Simulation summary

GdYO4 [Cm], on the lattice of LuYO4 by r2SCAN meta-GGA => largest spin moment on one atom 6.748 μB
ilmenite-type nickel titanate, at 8 GPa by HSE06 hybrid DFT => largest spin moment on one atom 1.706 μB [experiment: NiTiO3 (R-3) at ambient pressure: ordered moment = 2.25 μB (powder, for Ni, neutron diffraction)]
VCuTe2 [P2_1/m], spins 90° spiral by HSE06 hybrid DFT => largest spin moment on one atom 2.107 μB
UO2Br [Cmcm], +2.4% uniaxial strain along [100], other dimensions held by B3PW91 => largest spin moment on one atom 1.078 μB
CaFeSb2O6 [R3] by r2SCAN meta-GGA => largest spin moment on one atom 3.710 μB
VGaF3 [Pm-3m], -2% biaxial strain in the (001) plane by PBEsol+U => largest spin moment on one atom 2.706 μB
MgNi2TaO6 [R3] by HSE06 hybrid DFT => largest spin moment on one atom 1.476 μB
GdLaO3 [P6_3/mmc] by HSE06 hybrid DFT => largest spin moment on one atom 6.845 μB
MnHg3Se4 [P-43m], -0.5% biaxial strain in the (111) plane by HSEsol => largest spin moment on one atom 4.427 μB
Ca2CoWO6 [P2_1/c], spins ferromagnetic by HSE06 hybrid DFT => largest spin moment on one atom 2.722 μB
chromium selenide bromide [C2/m], spins up-up-down by HSE06 hybrid DFT => largest spin moment on one atom 3.197 μB, energy relative to the parallel start 75.76 meV per Cr atom
MnBAsO [Pmc21], at 3 GPa by DFT (PBEsol) => largest spin moment on one atom 3.302 μB
CaCoS2O8 [C2/m], -1% uniaxial strain along [100] by HSE06 hybrid DFT => largest spin moment on one atom 2.769 μB, energy relative to the unstrained cell 0.455 meV/atom, uniaxial stress, positive in tension -0.782 GPa
MgVF6 [Fm-3m] by r2SCAN meta-GGA => largest spin moment on one atom 1.012 μB
MgAgAs-type ErNiSb, +2% biaxial strain in the (110) plane, other dimensions held by HSE06 hybrid DFT => largest spin moment on one atom 3.019 μB, energy relative to the unstrained cell 11.72 meV/atom, mean in-plane stress, positive in tension 4.319 GPa
Ti2CrN3 [I4/mmm], -0.75% biaxial strain in the (001) plane by HSE06 hybrid DFT => largest spin moment on one atom 2.558 μB
2H delafossite cuprous chromite, spins parallel by DD-PBE0 => largest spin moment on one atom 2.862 μB [experiment: CuCrO2 (R-3m): ordered moment = 2.8 μB (for Cr, give or take 0.2, the largest moment of an elliptical helix, at 5 K, by neutron diffraction, on a single crystal)]
RbVBr3 [P63/mmc] by DFT (PBEsol) => largest spin moment on one atom 2.584 μB [experiment: ordered moment = 1.53 μB (for V, neutron diffraction)]
Sr2VNbO6 [C2/m], spins alternating (010) planes by r2SCAN meta-GGA (remark: doubtful) => largest spin moment on one atom 1.495 μB
Ca3Fe2O5Br2 [I4/mmm], -1.5% biaxial strain in the (001) plane by HSE06+D3(BJ) => largest spin moment on one atom 4.220 μB
rhenium ditelluride [P-6m2], on the lattice of WTe2 by r2SCAN+rVV10 (remark: doubtful) => largest spin moment on one atom 1.041 μB
C16H24Cl4CuN2 [C2] by r2SCAN meta-GGA => largest spin moment on one atom 0.566 μB
NpNi2Ge2 [I4/mmm] by HSE06 hybrid DFT (remark: doubtful: the cells may be in different spin or electronic states, so their differences needn't come from the stated change) => largest spin moment on one atom 3.244 μB
americium oxybromide, two-dimensional (2D) nanosheet, +2.25% biaxial strain in its plane by PBEsol+U => largest spin moment on one atom 5.378 μB, energy relative to the unstrained cell 9.516 meV/atom, mean in-plane stress, positive in tension 2.590 N/m